Calculated properties

r²SCAN predicts that Hf3CrN4 (Pm-3m) has a density of states within about 0.2 eV of the Fermi level of 0.257 states/eV per atom, a spin polarisation near the Fermi level of 17.40 %, a shear modulus (Hill average) of 178.7 GPa, a Young's modulus (Hill average) of 439.0 GPa, an elastic constant C11 of 571.7 GPa and an elastic constant C12 of 118.8 GPa. TPSS gives tetragonal Mg5Na2Sn3 (I4/mmm, no. 139) (+2.25% biaxial strain in (001), no Poisson relaxation) a density of states within about 0.2 eV of the Fermi level of 0.312 states/eV per atom. r²SCAN predicts that cubic CuY (Pm-3m, no. 221) has a density of states within about 0.2 eV of the Fermi level of 0.561 states/eV per atom and a mean Fermi velocity of 6.203 10⁵ m/s. GGA-PBE gives orthorhombic Cd2Se2SnTe (Immm, no. 71) a density of states within about 0.2 eV of the Fermi level of 0.193 states/eV per atom. GGA-PBEsol predicts that rhombohedral Mg2Ni3P (R-3m, no. 166) (under uniaxial strain of +1% in the [0001] direction) has a density of states within about 0.2 eV of the Fermi level of 0.500 states/eV per atom, an energy relative to the unstrained cell of 0.936 meV/atom and a uniaxial stress, positive in tension of 2.474 GPa. DFT-LDA gives cubic CrHfO6Sr2 (Fm-3m, no. 225) a density of states within about 0.2 eV of the Fermi level of 0.385 states/eV per atom, a spin polarisation near the Fermi level of 100 % and a largest spin moment on one atom of 1.831 μB. GGA-PBEsol gives tetragonal CoFeNi3Pt3 (P-4m2, no. 115) a density of states within about 0.2 eV of the Fermi level of 1.208 states/eV per atom, a spin polarisation near the Fermi level of -67.96 % and a largest spin moment on one atom of 3.020 μB. GGA-PBE gives monoclinic HfMo2N4W (P2/m, no. 10) (strained +1.5% in shear between [010] and [100]) a density of states within about 0.2 eV of the Fermi level of 0.452 states/eV per atom, an energy relative to the unstrained cell of 1.079 meV/atom and a shear stress of 2.164 GPa. DFT-LDA gives an isolated sheet of HfS2TaTe2 (both in-plane lattice constants changed by -0.5%) a density of states within about 0.2 eV of the Fermi level of 0.525 states/eV per atom, an energy relative to the unstrained cell of 0.559 meV/atom and a mean in-plane stress, positive in tension of -0.401 N/m. AM05 predicts that tetragonal MoN2W (P4/mmm, no. 123) (lattice parameters set to ZrWN2 values) has a density of states within about 0.2 eV of the Fermi level of 0.769 states/eV per atom and a mean Fermi velocity of 5.089 10⁵ m/s. r²SCAN gives rocksalt indium arsenide (Fm-3m, no. 225) a density of states within about 0.2 eV of the Fermi level of 0.538 states/eV per atom, a mean Fermi velocity of 7.888 10⁵ m/s, a shear modulus (Hill average) of 32.51 GPa, a Young's modulus (Hill average) of 84.83 GPa and an energy relative to the wurtzite structure of 232.2 meV/atom. When InAs (F-43m) is measured, the shear modulus is 29.5 GPa (isotropic average of measured elastic constants) and the Young's modulus is 76 GPa (polycrystal). DFT-LDA predicts that 1T'-tantalum ditelluride (C2/m, no. 12) (under uniaxial strain of -2% in the [100] direction) has a density of states within about 0.2 eV of the Fermi level of 0.360 states/eV per atom.